(110)-oriented FeMn surface (Pm$\bar{3}$m, #221), 5.9 Å film; DFT (r2SCAN); mean distance to the nearest neighbour: 2.464 Å; distance between the film's outermost nuclei: 4.605 Å
Sr2ZrSnO6 (P4/mbm), (100) surface, 11.6 Å film; HSE03; electron affinity: 3.34 eV
CoFe$_{2}$Ni (P4/mmm, #123); MEAM (force field); shear modulus (Hill average): 70.79 GPa; Young's modulus (Hill average): 190.1 GPa; elastic constant C11: 334.3 GPa; elastic constant C12: 74.56 GPa; elastic constant C13: 180.0 GPa; elastic constant C33: 293.0 GPa
Ni (Fm$\bar{3}$m, #225); PW91; density of states within about 0.4 eV of the Fermi level: 1.464 states/eV per atom; spin polarisation near the Fermi level: -70.14 %; largest spin moment on one atom: 0.644 μB; vs experiment: ordered moment 0.6 μB (for Ni, reduced to saturation at 0 K)
C$_{4}$NbTi$_{3}$ (R$\bar{3}$m, #166); PET-MAD-S 1.6 (machine-learned potential); energy of formation: -0.98 eV/atom
Pb$_{2}$SSe (P4/mmm, #123), neutral Se-on-Pb antisite defect (next to 4 S and 2 Se), 32-atom cell, from the pure elements; MACE-MPA-0 (machine-learned potential); defect formation energy: 2.45 eV
Al$_{6}$NiPt$_{3}$ (P3m1, #156), substitutional Pd on the Pt site (site 2 of 3), 1 in 9; r2SCAN+SOC; density of states within about 0.4 eV of the Fermi level: 0.201 states/eV per atom
Zr8S12TeSe3, sheet; hybrid DFT (HSE06); ionization energy: 6.20 eV
Ba2PCl (R-3m), (11-20) surface, 9.1 Å film; DFT-PBEsol; computed band gap: 1.08 eV
MoS$_{2}$Se$_{2}$W (P$\bar{3}$m1, #164), substitutional Nb on the W site, 1 in 6; MACE-MPA-0+D3(BJ) (machine-learned potential); substitution energy: -0.78 eV
Li2AgCd (F-43m), (100) surface, 4.6 Å film; PET-OMAD-S (machine-learned potential); surface energy: 0.72 J/m2
spinel Na$_{2}$O$_{4}$W; HSE06@PBE; computed band gap: 6.66 eV
InS (P6$_{3}$/mmc, #194), nanosheet, 1 layer; r2SCAN+D3(BJ); mean electron mass: 0.26 m_e
(100)-oriented C$_{3}$Hf$_{2}$Ta surface (C2/m, #12), 20.4 Å film; DFT-PBEsol; mean distance to the nearest neighbour: 2.225 Å; distance between the film's outermost nuclei: 18.29 Å; shortest distance between two atoms: 2.062 Å
AlAs$_{3}$GaIn$_{2}$N (Pm, #6); DFT-PBE; volume: 22.7 Å³/atom
AlAs$_{2}$Ga$_{3}$PSb (Pm, #6); DFT-PBEsol; volume: 23.4 Å³/atom
α-quartz GeO2 (P3121), (0001) surface, 5.8 Å film; DFT (r2SCAN); electron affinity: 6.07 eV
CdZn5 (P-6m2); DFT (LDA); density of states within about 0.4 eV of the Fermi level: 0.258 states/eV per atom
TeZn, (10$\bar{1}$0) surface slab, about 11 Å thick; HSE06@PBE; computed band gap: 2.37 eV
Sb$_{2}$SeTe$_{2}$, neutral Se monovacancy in a sheet, 35-atom cell, from the pure elements; DFT-PBEsol; defect formation energy: 1.43 eV
(110)-oriented PbSe$_{5}$Sn$_{4}$ surface (I4/mmm, #139), 9.0 Å film; rVV10; ionization energy: 4.17 eV
AlInSb$_{2}$ (P$\bar{4}$m2, #115), neutral Sb-on-Al antisite defect, under +1% of biaxial strain in the (001) plane, 32-atom cell; DFT-PBEsol; computed gap between filled and empty levels: 0.068 eV
(11$\bar{2}$0)-oriented AsIn$_{2}$Sb surface (P3m1, #156), 8.9 Å film; hybrid DFT (HSE06); electron affinity: 3.69 eV
C$_{5}$GeSi$_{3}$Sn (C222$_{1}$, #20); DFT (r2SCAN); computed band gap: 1.52 eV
B20 PtAl (P213), (001) surface, 9.8 Å film; PW91 (remark: doubtful: it includes the strain energy of another functional's geometry); surface energy: 1.49 J/m2
wurtzite InP (P6$_{3}$mc, #186), neutral P monovacancy, 36-atom cell, In-rich; DFT-PBE (remark: doubtful); defect formation energy: 1.89 eV
AlInPSb (Pm, #6); B3LYP (remark: doubtful: the step to a band edge, which was taken from another method's bands, may not hold here); computed band gap: 0.00 eV
CdHg$_{2}$S$_{4}$Zn (Amm2, #38); DFT-PBEsol; volume: 23.6 Å³/atom
ferruccite (NaBF4) (Cmcm), (001) surface, 13.7 Å film; PBE+D3; electron affinity: 1.36 eV
(11$\bar{2}$0)-oriented AlO$_{3}$Y surface (R$\bar{3}$c, #167), 5.3 Å film; optB88-vdW; ionization energy: 6.50 eV
Ruddlesden-Popper Ba2PbO4 (I4/mmm); HSE06@PBE; computed smallest direct gap: 2.785 eV
güggenite (Cu$_{2}$MgO$_{3}$), (100) surface plane, 4.1 Å film; DFT-PBE (remark: doubtful); largest spin moment on one atom: 0.409 μB